Calculated properties

SCAN+rVV10 gives half-Heusler ScPtSb (F-43m) (-2% biaxial strain parallel to (110)) a calculated minimum direct band gap of 0.983 eV.
r²SCAN predicts that Ir5 Re1 (Cmmm) (remark: without LO-TO splitting) has a highest phonon wavenumber at q = 0 (without LO–TO splitting) of 207 cm⁻¹.
GGA-PBEsol predicts that kesterite Ag₂ZnGeS₄ (constrained to the Ag₂ZnSiS₄ lattice) (remark: without LO-TO splitting) has a highest phonon wavenumber at q = 0 (without LO–TO splitting) of 382 cm⁻¹.
vdW-DF2 gives S1 Ti3 (R-3c) a DOS within ~0.2 eV of E_F of 1.283 states/eV per atom.
r²SCAN gives Pt1 Ru1 Si2 Zr2 (Pmn2₁) a DOS within ~0.4 eV of E_F of 0.532 states/eV per atom, a polycrystalline shear modulus in the Voigt-Reuss-Hill approximation of 106.4 GPa, a Hill Young's modulus E_H of 270.7 GPa, a ν (Hill average) of 0.272, a longitudinal sound speed in the polycrystalline material of 6.096 km/s and a transverse acoustic velocity v_T in polycrystalline form of 3.413 km/s.
HSE gives Ba1 Nb2 O8 Ti1 (P-3m1) a calculated minimum direct band gap of 4.538 eV.
evGW0@r2SCAN predicts that Al1 As1 O4 (Cmcm) has a calculated minimum direct band gap of 6.456 eV.
r²SCAN predicts that Au1 Nb6 Pt1 (Pm-3) has a longitudinal sound speed in the polycrystalline material of 5.308 km/s, a transverse acoustic velocity v_T in polycrystalline form of 2.710 km/s and a Debye temperature from elastic constants of 348.2 K.
HSE12 gives C1 I1 N1 (R3m) a calculated minimum direct band gap of 6.241 eV.
SG4 predicts that Ga4 Lu1 Y3 (Cm) has a formation energy of -0.7 eV/atom.
PET-OMat-S (machine-learned potential) gives Nb1 Pb1 Rh1 (F-43m) a lowest zone-center optical phonon frequency (negative if imaginary) of 156.6 cm⁻¹.
HSE predicts that Mo2 N3 Zr1 (P-6m2) has a calculated band gap of 0.0 eV.
r²SCAN gives Ag1 Cu1 Fr2 O4 (Amm2) (remark: without LO-TO splitting) a highest phonon wavenumber at q = 0 (without LO–TO splitting) of 635 cm⁻¹.
GGA-PBEsol predicts that NiAs-type SnCu (P6₃/mmc) has a mean atomic volume of 18 Å3/atom. Experiment gives it a volume of 19.33 Å³/atom (diffraction).
HSE predicts that CsSrI3 (Cmcm) (remark: without LO-TO splitting) has a highest phonon wavenumber at q = 0 (without LO–TO splitting) of 127 cm⁻¹.
PET-OMat-S (machine-learned potential) predicts that In2AlAs2Sb (Cm) (remark: without LO-TO splitting) has a highest phonon wavenumber at q = 0 (without LO–TO splitting) of 324 cm⁻¹.